Simulation summary

## Pb5S4Te in No. 87
GGA-PBEsol results
a-axis lattice constant: 9.491 angstrom
unit cell dimension c: 6.043 angstrom

## Nb6CN2 in No. 164
GGA-PBEsol results
a-axis lattice constant: 3.114 angstrom
unit cell dimension c: 14.51 angstrom

## MoNbN2 in No. 187, Ta_Nb center, site fraction 1/8
r2SCAN meta-GGA results
a-axis lattice constant: 2.915 angstrom
unit cell dimension c: 11.38 angstrom
average nearest-neighbor distance at the 6-coordinate dopant site: 2.204 angstrom
relative change in volume per atom: -0.028 %

## GaCaGeH in No. 156
r2SCAN meta-GGA results
a-axis lattice constant: 4.114 angstrom
unit cell dimension c: 4.774 angstrom
crystallographic density Dx: 4.353 g/cm3
mean nearest-neighbour (NN) spacing: 2.076 angstrom
shortest nearest-neighbor distance: 1.720 angstrom
experiment: a = 4.151, c = 4.8 Å (diffraction)

## AlGaIn2N4 in No. 160
GGA-PBEsol results
a-axis lattice constant: 3.323 angstrom
unit cell dimension c: 32.92 angstrom
crystallographic density Dx: 6.052 g/cm3
mean nearest-neighbour (NN) spacing: 1.987 angstrom
shortest nearest-neighbor distance: 1.885 angstrom

## alpha-germanium monoselenide
rev-vdW-DF2 results
a-axis lattice constant: 11.00 angstrom
length of lattice vector b: 3.891 angstrom
unit cell dimension c: 4.381 angstrom
crystallographic density Dx: 5.368 g/cm3
mean nearest-neighbour (NN) spacing: 2.589 angstrom
mean layer spacing: 5.502 angstrom
experiment: a = 10.818, b = 3.833, c = 4.388 Å (powder XRD, on the paper's own axes), density = 5.52 g/cm³ (orthorhombic)

## cubic rhenium(VI) oxide, Nb_Re center, site fraction 1/8
r2SCAN meta-GGA results
a-axis lattice constant: 3.781 angstrom
average nearest-neighbor distance at the 6-coordinate dopant site: 1.941 angstrom
relative change in volume per atom: 1.227 %

## Ni2GeSi, film, in (001) orientation,, thickness ≈ 12 Å, indices referred to the ordered cell
GGA-PBE results
a-axis lattice constant: 3.403 angstrom
length of lattice vector b: 5.293 angstrom
mean nearest-neighbour (NN) spacing: 2.313 angstrom
thickness between the outermost atoms: 10.46 angstrom

## W2Se3Te in No. 164, Cl_Se center (site 1 of 3), site fraction 1/18
PBE+D3(BJ) results
a-axis lattice constant: 3.328 angstrom
unit cell dimension c: 26.03 angstrom
average nearest-neighbor distance at the 3-coordinate dopant site: 2.514 angstrom
relative change in volume per atom: -0.454 %

## InGa2AlSe6 in R3
GGA-PBEsol results
a-axis lattice constant: 6.571 angstrom
unit cell dimension c: 17.68 angstrom

## Ca2PdCd in Amm2
GGA-PBE results
a-axis lattice constant: 4.585 angstrom
length of lattice vector b: 4.158 angstrom
unit cell dimension c: 11.36 angstrom
crystallographic density Dx: 4.586 g/cm3
mean nearest-neighbour (NN) spacing: 2.999 angstrom
shortest nearest-neighbor distance: 2.805 angstrom

## SiGe in No. 11, +2% biaxial strain in the (001) plane ({110} of the parent cubic lattice)
GGA-PBEsol results
a-axis lattice constant: 5.644 angstrom
length of lattice vector b: 4.002 angstrom
unit cell dimension c: 7.773 angstrom

## Si2GeSn in No. 156, In_Si center (next to 1 Ge and 3 Sn), dopant: In, 5.56%
r2SCAN meta-GGA results
a-axis lattice constant: 4.074 angstrom
unit cell dimension c: 6.817 angstrom
average nearest-neighbor distance at the 4-coordinate dopant site: 2.669 angstrom
relative change in volume per atom: 1.198 %

## AlInN2 in No. 156, S_N center (next to 4 In), dopant: S, 25%
r2SCAN meta-GGA results
a-axis lattice constant: 3.349 angstrom
unit cell dimension c: 12.06 angstrom
average nearest-neighbor distance at the 4-coordinate dopant site: 2.555 angstrom
relative change in volume per atom: 13.10 %

## Al2PAs in No. 160
GGA-PBE results
a-axis lattice constant: 3.975 angstrom
unit cell dimension c: 19.48 angstrom
crystallographic density Dx: 2.988 g/cm3
mean nearest-neighbour (NN) spacing: 2.412 angstrom
shortest nearest-neighbor distance: 2.389 angstrom

## Pb4Sb in No. 2, Sn_Pb center (next to 10 Pb and 2 Sb), site fraction 1/28
GGA-PBE results
a-axis lattice constant: 3.654 angstrom
length of lattice vector b: 6.323 angstrom
unit cell dimension c: 7.338 angstrom
relative change in volume per atom: 0.129 %

## Mo3TiN2 in No. 44
GGA-PBE results
a-axis lattice constant: 4.245 angstrom
length of lattice vector b: 4.263 angstrom
unit cell dimension c: 7.978 angstrom
crystallographic density Dx: 8.367 g/cm3
mean nearest-neighbour (NN) spacing: 2.089 angstrom
shortest nearest-neighbor distance: 2.060 angstrom

## KMgNiO6I in P312
r2SCAN meta-GGA results
a-axis lattice constant: 5.184 angstrom
unit cell dimension c: 6.461 angstrom
crystallographic density Dx: 3.810 g/cm3
mean nearest-neighbour (NN) spacing: 2.024 angstrom
shortest nearest-neighbor distance: 1.893 angstrom

## γ-aluminium hydride, Ge_Al center (site 2 of 2), dopant: Ge, 8.33%
GGA-PBEsol results
a-axis lattice constant: 5.430 angstrom
length of lattice vector b: 7.391 angstrom
unit cell dimension c: 5.817 angstrom
average nearest-neighbor distance at the 6-coordinate dopant site: 1.760 angstrom
relative change in volume per atom: 2.003 %

## AlInS3 in No. 161
GGA-PBE results
a-axis lattice constant: 6.366 angstrom
unit cell dimension c: 17.03 angstrom

## Ti (titanium) in No. 191
GGA-PBEsol results
a-axis lattice constant: 4.506 angstrom
unit cell dimension c: 2.796 angstrom
crystallographic density Dx: 4.850 g/cm3
mean nearest-neighbour (NN) spacing: 2.666 angstrom
shortest nearest-neighbor distance: 2.602 angstrom
experiment: a = 4.613, c = 2.825 Å (5.7 K, X-ray diffraction); Ti (α (hcp), P63/mmc): density = 4.54 g/cm³ (293 K)

## CsBrF6 (caesium hexafluorobromate) in No. 148
GGA-PBEsol results
a-axis lattice constant: 7.983 angstrom
unit cell dimension c: 8.020 angstrom
crystallographic density Dx: 3.678 g/cm3
mean nearest-neighbour (NN) spacing: 2.046 angstrom
shortest nearest-neighbor distance: 1.890 angstrom
experiment: a = 7.799, c = 7.963 Å (diffraction)

## Zn6S5Se in No. 156
r2SCAN meta-GGA results
a-axis lattice constant: 3.838 angstrom
unit cell dimension c: 18.90 angstrom

## HfZrO4 (hafnium zirconate) in No. 115
GGA-PBE results
a-axis lattice constant: 3.608 angstrom
unit cell dimension c: 5.267 angstrom